Calculations on NaAlAsH (P6_3mc) (-2% [11-20] uniaxial strain) with GGA-PBEsol yield an atomic volume of 18.3 Å^3/atom.

With OFR2, we obtain for the thallium bismuth telluride Tl3BiTe4 (I4/mmm) an atomic volume of 32.4 Å^3/atom.

Calculations on the zinc cadmium telluride Zn2CdTe3 (Cmc2_1) with r²SCAN (remark: without LO-TO splitting) yield a highest-frequency Γ mode without LO–TO splitting of 178 cm⁻¹.

Calculations on the rubidium beryllium oxide Rb2BeO2 (Ibam) with GGA-PBEsol yield a calculated smallest valence-to-conduction band gap at the same k-point of 2.487 eV.

Calculations on Ba4BiP3O10 (P1) with r²SCAN yield a lowest zone-centre optic mode frequency (negative when imaginary) of 41.11 cm⁻¹ and a mean long-wavelength refractive index of 1.939.

With HSE, we obtain for BaAg2Ga (R-3m) a stiffness matrix element C13 of 17.48 GPa, a stiffness matrix element C33 of 59.93 GPa, a stiffness matrix element C44 of 9.07 GPa, a Hill-averaged Poisson ratio of 0.313, a polycrystalline P-wave velocity of 3.095 km/s and an aggregate shear-wave velocity VS of 1.616 km/s.

Calculations on BaSrMo2O8 (Pm) (+0.8% biaxial strain in the (100) plane) with HSE (remark: without LO-TO splitting) yield a highest-frequency Γ mode without LO–TO splitting of 955 cm⁻¹. In experiments on unstrained BaSrMo2O8 (alloy, I41/a), the highest zone-centre phonon is 892 cm⁻¹ (FT-Raman).

With LDA, we obtain for Mg3BN3 (P4/mmm) (under biaxial strain of -2% in the (001) plane) an atomic volume of 10.2 Å^3/atom. Measurements on unstrained Mg3BN3 (P63/mmc) find a volume of 12.46 Å³/atom (diffraction).

Calculations on Eu2O2Se (P-3m1) (-3% uniaxial strain along [11-20]) with PBEsol+SOC yield a net magnetic moment μ of 2.39 Bohr magnetons per atom.

With PET-OMAD-S (machine-learned potential), we obtain for the magnesium tin telluride Mg4SnTe5 (Immm) an enthalpy of formation of -0.71 eV atom⁻¹.

Calculations on the strontium scandium niobium oxide Sr2ScNbO6 (C2/m) with GGA-PBEsol yield an εs of 44.6.

Calculations on Hg2Mg2Se3Te (P-4m2) (under biaxial strain of +0.8% in the (100) plane) with LDA yield an atomic volume of 28.0 Å^3/atom.

Calculations on the potassium gallium bismuth oxide K2GaBiO4 (P2/m) with HISS+SOC yield a calculated smallest valence-to-conduction band gap at the same k-point of 3.423 eV.

With GFN1-xTB (tight binding), we obtain for the lead selenide PbSe2 (I4/mcm) a lowest zone-centre optic mode frequency (negative when imaginary) of 34.79 cm⁻¹.

Calculations on Ca2HfOS3 (Immm) with MACE-MPA-0 (machine-learned potential) (remark: without LO-TO splitting) yield a highest-frequency Γ mode without LO–TO splitting of 501 cm⁻¹.

With GGA-PBEsol, we obtain for the potassium tin phosphide KSnP (P3m1) a stiffness matrix element C13 of 14.90 GPa, a stiffness matrix element C33 of 46.23 GPa, a stiffness matrix element C44 of 13.17 GPa, a Hill-averaged Poisson ratio of 0.259, a polycrystalline P-wave velocity of 3.883 km/s and an aggregate shear-wave velocity VS of 2.213 km/s.